Simulation summary

ordered Na0.5Li0.5TiO2 (C2/m, #12), +2% (001) biaxial strain
functional: PBEsol
average volume per atom: 10.0 Å3/atom

ordered Cd0.2Zn0.8S0.8Te0.1Se0.1 (Pm, #6), under uniaxial strain of -1.5% in the [100] direction
functional: PET-OMat-S (machine-learned potential)
average volume per atom: 22.4 Å3/atom

YScAlN3 (P3m1, #156)
functional: PET-OMAD-S (machine-learned potential)
average volume per atom: 11.2 Å3/atom

ordered PbZr0.5Ti0.5O3 (I4/m, #87), -1.5% (001) biaxial strain
functional: MACE-MPA-0 (machine-learned potential)
average volume per atom: 13.3 Å3/atom

ordered Hf0.5Ti0.5N (P4/mmm, #123)
functional: vdW-DF-cx
average volume per atom: 10.6 Å3/atom

cubic PbHfO3, starting symmetry: Pmmm
functional: LDA
average volume per atom: 13.6 Å3/atom
observed: PbHfO3 (Pbam): volume 14.12 Å³/atom (diffraction)

ordered Ta0.5Nb0.5P (Imm2, #44), -0.8% (001) biaxial strain
functional: PBE
average volume per atom: 15.8 Å3/atom

Zn6Se5Te (R3, #146)
functional: PET-OMAD-S (machine-learned potential)
average volume per atom: 23.3 Å3/atom

ZnSnO2 (P4mm, #99)
functional: LDA
average volume per atom: 15.8 Å3/atom

CdBe3S2Te2 (Cmm2, #35)
functional: r2SCAN
average volume per atom: 21.1 Å3/atom

LuGe2 (Cmmm, #65), -1% (100) biaxial strain
functional: r2SCAN
average volume per atom: 19.8 Å3/atom

ordered Hf0.5Ti0.5Si (P21/m, #11), +1.6% (001) biaxial strain
functional: PBEsol
average volume per atom: 16.0 Å3/atom